DFT results

Crystal  Space group  System  Theory  Remark  Result  experiment
dilithium cyanamide  I4/mmm, tetragonal  +5.4% shear strain between [100] and [001]  GGA-PBEsol  without LO-TO splitting  top zone-centre optical mode 2061 cm⁻¹  unstrained Li2CN2 (I4/mmm): highest zone-centre phonon = 2035 cm⁻¹ (powder, diffuse-reflectance FTIR)
Ta2CuAl  P4/mmm, tetragonal  -  GGA-PBE  -  volume 16.0 Å3/atom  -
B2 MgAu  -  -  vdW-DF-C09  -  density of states within about 0.4 eV of the Fermi energy 0.276 states/eV per atom  -
B2 BePd  -  -  GGA-PBE  -  volume 11.3 Å3/atom  volume = 11.13 Å³/atom (diffraction)
cubic perovskite barium lithium fluoride  -  -  PET-OMat-S (machine-learned potential)  -  orientation-averaged phonon thermal conductivity at room temperature 2.182 W/(m K); average κL at room temperature (isotopically pure) 2.191 W/(m K)  -
Mg2PI  R-3m, rhombohedral  -  DFT-LDA  without LO-TO splitting  top zone-centre optical mode 307 cm⁻¹  -
Au2S  Pn-3m  +2% biaxial strain in the (001) plane, other dimensions held  GW (G0W0 from PBE)  -  calculated Eg (direct) 2.692 eV  -
B1 magnesium telluride  -  -  GGA-PBEsol  -  volume 25.7 Å3/atom  MgTe (P63mc): volume = 33.00 Å³/atom (diffraction)
hcp zinc metal  P63/mmc, hexagonal  -  r²SCAN  doubtful  density of states within about 0.2 eV of the Fermi energy 0.167 states/eV per atom; average Fermi velocity 15.26 10⁵ m/s  -
indium monophosphide  -  +1% uniaxial strain along [111]  LAK  -  calculated Eg (direct) 1.280 eV  unstrained InP (F-43m): band gap = 1.34 eV (298 K)
3C-SiC  F-43m  at 8 GPa  PET-OMAD-S (machine-learned potential)  -  B0 244 GPa  SiC (zinc blende (3C, beta), F-43m) at ambient pressure: bulk modulus = 225 GPa (quoted earlier experiment)
B11 TiCu  -  -1.2% biaxial strain in the (110) plane  GGA-PBEsol  -  volume 13.6 Å3/atom  unstrained TiCu (P4/nmm): volume = 14.22 Å³/atom (diffraction)